1. Cd<sub>2</sub>SeTe (No. 156), +2.4% equibiaxial strain in (0001): bond-order (force field) ΔE vs. the undeformed cell 9.122 meV/atom, mean in-plane stress (negative in compression) 1.911 GPa
2. BaMnSb<sub>2</sub> (No. 139), +2.4% equibiaxial strain in (001): GGA-PBE (remark: not the ground state) ε<sub>⊥</sub> (normal to the (001) plane) -3.470 %
3. InGa<sub>3</sub>O<sub>6</sub> (No. 148), R-3 chemical order, 50% hetero-pairs: GFN1-xTB (tight binding) atomic volume 11.0 Å³/atom
4. MnTe (P63/mmc), +6.75% shear strain between [11-20] and [0001]: GGA-PBEsol (remark: doubtful) electronic DOS in a window of about ±0.2 eV centered on the Fermi energy 0.354 states/eV per atom
5. Pd<sub>3</sub>Zn<sub>3</sub>Al<sub>2</sub> (No. 25): GGA-PBE Fermi-level density of states 0.295 states/eV per atom
6. Sn<sub>3</sub>SiSe<sub>8</sub> (No. 12), lattice parameters set to Ti<sub>3</sub>SiSe<sub>8</sub> values: GGA-PBEsol mean nearest-neighbour distance 2.442 Å, average Sn-site bond length (6 nearest neighbors) 2.588 Å
7. In<sub>3</sub>Al<sub>3</sub>As<sub>3</sub>Bi<sub>2</sub>Sb (No. 8), lattice parameters set to Ga<sub>3</sub>Al<sub>3</sub>As<sub>3</sub>Bi<sub>2</sub>Sb values: GGA-PBE electronic DOS in a window of about ±0.4 eV centered on the Fermi energy 0.126 states/eV per atom
8. GaInP2 (P3m1): r²SCAN calculated band gap 1.06 eV; vs measured: Ga0.5In0.5P (alloy, F-43m): band gap = 1.9 eV (298 K, direct, random alloy (disordered Ga/In))
9. hexagonal close-packed Ir, +3% biaxial strain in (11-20), no Poisson relaxation: GGA-PBE mean nearest-neighbour distance 2.748 Å, minimum first-shell distance around Ir 2.748 Å, longest Ir–neighbour distance in the first coordination sphere 2.810 Å
10. IrRhPt<sub>6</sub> (No. 187), -3.6% biaxial strain in (0001), no Poisson relaxation: SevenNet-0 (machine-learned potential) ΔE vs. the undeformed cell 75.75 meV/atom, mean in-plane stress (negative in compression) -24.67 GPa
11. MoHfTa2Se8 (P3m1): PBE+D3(BJ) atomic volume 21.6 Å³/atom
12. Zr<sub>3</sub>W<sub>3</sub>Bi<sub>2</sub> (No. 155): r²SCAN (remark: doubtful: it includes the strain energy of another functional's geometry) formation energy per atom 0.28 eV atom⁻¹
13. PbSnBr<sub>6</sub> (No. 149): r²SCAN+D3(BJ) formation energy per atom -1.05 eV atom⁻¹
14. Na2MoO4 (Fd-3m), +1% uniaxial strain along [001]: PBEsol+U atomic volume 13.4 Å³/atom; vs measured: unstrained Na2MoO4 (Fd-3m): volume = 13.50 Å³/atom (298 K, diffraction)
15. PdIr (No. 166): revPBE electronic DOS in a window of about ±0.2 eV centered on the Fermi energy 1.213 states/eV per atom, average Fermi velocity 4.090 10⁵ m/s
16. TiCoSi (No. 62), uniaxial strain ∥ [010]: -3%: GGA-PBE longest Si–neighbour distance in the first coordination sphere 2.633 Å, average lateral strain 1.042 %